La4Ni3O8 (I4/mmm): theory against experiment

Néel temperature. Experiment gives 105 K (from the heat capacity). Calculations give 300 K with DFT (r2SCAN).

Volume. Experiment gives 13.72 Å³/atom (diffraction). Calculations give 13.49 Å³/atom with r2SCAN+rVV10, 13.61 Å³/atom with hybrid DFT (HSE06), 13.81 Å³/atom with DFT (PBE), 13.29 Å³/atom with PET-OMAD-S (machine-learned potential), 13.84 Å³/atom with CHGNet 0.3.0 (machine-learned potential), 13.19 Å³/atom with DFT (PBEsol), 13.54 Å³/atom with DFT (r2SCAN), 13.86 Å³/atom with r2SCAN+U and 14.38 Å³/atom with MACE-MPA-0 (machine-learned potential).

Lattice constant c. Measurements give 26.106 Å (diffraction). Calculations give 26.32 Å with DFT (PBE), 26.07 Å with DFT (PBEsol) and 26.23 Å with DFT (r2SCAN).

Bulk modulus. In the lab it is 134 GPa (synchrotron powder XRD in a diamond anvil cell). Calculations give 142 GPa with r2SCAN+U and 154 GPa with r2SCAN+rVV10.

Lattice constant a. Experiment gives 3.963 Å (15 K, neutron powder diffraction). Calculations give 3.896 Å with DFT (PBEsol), 3.966 Å with DFT (PBE) and 3.934 Å with DFT (r2SCAN).